Calculated properties

Compound	Space group	Theory	Volume [A^3/atom]	observed
monoclinic Ag2CuFeF7	C2/c	r2SCAN+U	13.3	-
Sr4SnRuO8	P4/mmm	DFT-r2SCAN	14.3	-
tetragonal Cr2CoRh9	P4/mmm	DFT-r2SCAN	13.5	-
tetragonal Th4AmO10	I4/mmm	DFT-r2SCAN	14.3	-
CsSrPuCl6	P-31c	r2SCAN+rVV10	37.2	-
monoclinic Sr2CuNpO6	C2/m	DFT-r2SCAN	13.8	-
triclinic FeMo6Se8	P1	DFT-r2SCAN	21.3	-
monoclinic K3PmBi2Se6	C2/m	r2SCAN+rVV10	30.0	-
Mg2WN3	C2/c	DFT-r2SCAN	11.8	-
triclinic C12H16NiO2S8	P-1	r2SCAN+rVV10	11.9	volume 12.35 Å³/atom (150 K, diffraction)
BaPb2Se3	Immm	r2SCAN+rVV10	31.3	-
monoclinic Zn2GeF8	C2/m	DFT-r2SCAN	11.4	-